We ran an optimally tuned hybrid (PBE-based) on GaGeP in Pmn21 and found that its tuned fraction of short-range exact exchange is 26.8 % and its ⟨r²⟩ − ⟨r⟩² of the Wannier function used for tuning is 2.22 Å².
When GaBS2 in P3m1 is calculated with rev-vdW-DF2, the formation energy is -0.32 eV/atom.
When H2OF3 in C2, no. 5 is calculated with r2SCAN+rVV10, the calculated density is 2.02 g/cm^3, the energy relative to the most stable decomposition products is 8 meV per atom and the cohesive energy of the solid is 2.85 eV/atom.
We ran r2SCAN+D4 on AcGeTe6 in Cm, no. 8 and found that its formation energy is -0.55 eV/atom.
We ran the learned potential PET-MAD, at its own relaxed structure and not DFT's on LiMgSn intermetallic in Cmcm, no. 63 and found that its volume after relaxation with a machine learning potential is 21.78 Å³/atom, its E_f (MLIP energies, MLIP-relaxed geometries) is -0.265 eV/atom and its machine-learned force field energy above the hull of competing phases at MLFF-optimised geometries is 91 meV per atom.
When Na2Lu2B2TeO10 in P2_1/c, no. 14 is calculated with DFT (r2SCAN), the magnetization M is 0.00 μB/atom.
When lithium bismuth sulfide (LiBiS2) in I4_1/amd, no. 141 is calculated with r2SCAN+rVV10, the frequency of the lowest Γ-point optical mode is 38 cm-1, the wavenumber of the highest vibrational mode at the Brillouin zone center with TO–LO splitting is 313 cm-1 and the mean wavenumber of the polar vibrational modes is 39 cm-1.
When molybdenum oxide (MoO3) in Cc, no. 9 (start: r²SCAN) is calculated with G0W0 from r2SCAN, the minimum over k of Ec(k) − Ev(k) in r2SCAN-based G0W0 is 3.91 eV and the direct QP gap minus fundamental QP gap (G_0W_0 from r2SCAN) is 0.08 eV. In the lab, MoO3 (orthorhombic alpha-MoO3, Pnma) shows a smallest direct gap of 3.2 eV (nanostructure, diffuse reflectance spectroscopy).
We ran hybrid DFT (HSE06) on CsOH in Pnma and found that its calculated direct gap Eg^dir is 5.43 eV.
We ran hybrid DFT (HSE06) on LiVIrGa in F-43m and found that its calculated direct gap Eg^dir is 1.20 eV.
When BiInTeSe2 in R3m is calculated with DFT (r2SCAN), the formation energy is -0.45 eV/atom.
When titanium oxide (Ti2O) in Pnnm, no. 58 is calculated with a learned potential, harmonic, on a structure that the potential relaxed and DFT didn't, the lowest Γ-point optical phonon frequency from a machine-learned potential (negative if imaginary) is 203 cm-1, the highest zone-centre mode wavenumber from an ML force field neglecting LO/TO splitting is 532 cm-1, the lowest phonon frequency at cell-doubling wavevectors from a machine-learning potential (negative if imaginary) is 148 cm-1, the frequency of the most unstable phonon mode with a machine-learned interatomic potential (negative, or 0 if all modes are stable) is 0 cm-1, the upper limit of the phonon spectrum predicted by an ML potential is 532 cm-1 and the MLIP-predicted mean phonon wavenumber is 331 cm-1.